DFT results

Formula  Space group  Case  Functional  Remark  Result  lab value
ZrSiGe2  Amm2  -  DFT-PBE  -  computed energy band gap 0.00 eV  -
SbI3  -  sheet, -1.6% biaxial strain in its plane  DFT (LDA)  -  electron affinity (EA) 3.77 eV  -
ScSbSeSTe  -  2D sheet  DFT (LDA)  doubtful  electron affinity (EA) 4.98 eV  -
SbNbTe4  -  2D sheet, uniaxially strained in-plane by +2%, normal to a shortest lattice vector  DFT (LDA)  -  work function Φ 4.69 eV  -
AlB2N3  P3m1  -  MACE-MPA-0 (machine-learned potential)  doubtful: it includes the strain energy of another functional's geometry  formation energy per atom -0.73 eV atom⁻¹  -
Ti2Ag  I4/mmm  at the lattice parameters of Zr2Ag  DFT-r2SCAN  without LO-TO splitting  highest Γ-point phonon frequency 224 cm^-1  -
CsScNb2O7  P4/mmm  -  DFT-PBEsol  -  calculated density 4.865 g/cm^3; mean nearest-neighbour distance 2.077 Å; a 3.824 Å; unit-cell parameter c 11.10 Å; mean distance between the scandium site and the 12 closest atoms 2.575 Å  -
Hg4Zn4S7Se  P3m1  -3% strain applied along the [0001] axis  PET-OMat-S (machine-learned potential)  -  elastic strain energy 5.738 meV/atom; applied uniaxial stress (σ > 0 for tension) -2.518 GPa  -
InAlSb2  P-4m2  +2.4% strain applied along the [001] axis  PBE+D4  -  orientationally averaged effective hole mass (harmonic average) 0.074 m₀; elastic strain energy 2.512 meV/atom; applied uniaxial stress (σ > 0 for tension) 1.083 GPa  -
Ti2P2As3I3  Cm  +3% strain applied along the [010] axis  PBE+D3(BJ)  -  cell volume per atom 24.5 Å^3/atom  -
tin disulfide  Pa-3  -  DFT-PBE  -  cell volume per atom 21.8 Å^3/atom  -
HfZrNbN3  I4mm  -  DFT-PBEsol  -  density of states N(E) averaged over approximately E_F ± 0.2 eV 0.380 states/eV per atom  -
SnSiO4  Cmmm  +1% biaxial strain in the (010) plane  HSE06@PBE  -  computed energy band gap 3.77 eV  -
In4AlAs5  Cm  +3% [010] uniaxial strain, lateral dimensions fixed  PET-OMAD-S (machine-learned potential)  -  elastic strain energy 7.056 meV/atom; applied uniaxial stress (σ > 0 for tension) 2.708 GPa  -
ThRh2  P6_3/mmc  -  DFT-PBEsol  -  density of states N(E) averaged over approximately E_F ± 0.2 eV 0.262 states/eV per atom  -
PbLi2Sn  Fm-3m  strained +4.5% in shear between [110] and [001]  DFT-PBE  -  mean nearest-neighbour distance 2.971 Å; d_min(Li–first shell) 2.967 Å; longest Li–neighbour distance in the first coordination sphere 3.117 Å  -
C15 HfV2  Fd-3m  -  revPBE  without LO-TO splitting  highest Γ-point phonon frequency 255 cm^-1  -
orthorhombic Ba2SiO4  Pnma  -1.5% biaxial strain in the (010) plane  rigid-ion Morse (force field)  -  elastic strain energy 3.388 meV/atom; average of the two in-plane principal stresses (tension taken as positive) -2.253 GPa  -
PtVCSn  P3m1  at 12 gigapascals  DFT-r2SCAN  -  computed energy band gap 0.00 eV  -
BiSbSeTe2  Cm  +3% biaxial strain parallel to (001)  PBEsol+D3  -  computed min. direct gap 0.300 eV  -
CdI2-type rhodium ditelluride  -  +2.4% biaxial strain parallel to (0001)  r2SCAN+rVV10  -  density of states N(E) averaged over approximately E_F ± 0.2 eV 0.538 states/eV per atom; average Fermi velocity 6.280 10⁵ m/s; elastic strain energy 10.79 meV/atom; average of the two in-plane principal stresses (tension taken as positive) 2.823 GPa  -
Al5P4As  I-4  -3% biaxial strain in the (001) plane  DFT-r2SCAN  -  orientationally averaged effective hole mass (harmonic average) 0.351 m₀; elastic strain energy 17.09 meV/atom; average of the two in-plane principal stresses (tension taken as positive) -4.431 GPa  -
TaGe  F-43m  -  DFT-PBEsol  -  density of states N(E) averaged over approximately E_F ± 0.2 eV 0.827 states/eV per atom; average Fermi velocity 3.798 10⁵ m/s; single-crystal elastic constant C11 104.5 GPa; single-crystal elastic constant C12 93.77 GPa; single-crystal elastic constant C44 -15.26 GPa  -
hafnium nitride  P6_3/mmc  -  DFT-PBE  -  cell volume per atom 11.7 Å^3/atom  HfN (Fm-3m): volume = 11.53 Å³/atom (diffraction)
SnZnO2  R-3m  -  rev-vdW-DF2  -  orientationally averaged effective hole mass (harmonic average) 1.633 m₀  -
Ta2O5  Pmmn  -  DFT-PBEsol  -  longest Ta–neighbour distance in the first coordination sphere 2.195 Å  -
IrRh  P4/mmm  -2.25% biaxial strain parallel to (001)  PET-OMAD-S (machine-learned potential)  without LO-TO splitting  highest Γ-point phonon frequency 212 cm^-1  -
wurtzite SiGe  -  -  revPBE  doubtful: it includes the strain energy of another functional's geometry  total-energy difference E − E_Imm2 22.48 meV/atom  -
InAlO3  Pm-3m  at 4 gigapascals  DFT-PBEsol  -  a 3.654 Å; calculated density 6.462 g/cm^3; mean nearest-neighbour distance 1.978 Å; d_min(O–first shell) 1.827 Å; longest O–neighbour distance in the first coordination sphere 1.827 Å; volume change -1.926 %  -
Zn8S7Se  Pm  +1.5% uniaxial strain along [010]  DFT-PBE  -  elastic strain energy 1.025 meV/atom; applied uniaxial stress (σ > 0 for tension) 1.176 GPa  -
GeSi7  P-43m  -3.6% biaxial strain parallel to (001), zero out-of-plane strain  Tersoff (force field)  -  minimum optical phonon frequency ω_min at the Γ point (imaginary modes negative) 195.7 cm^-1  -
FeCo3B4  Pm  -  PET-OMat-S (machine-learned potential)  -  minimum optical phonon frequency ω_min at the Γ point (imaginary modes negative) 184.3 cm^-1  -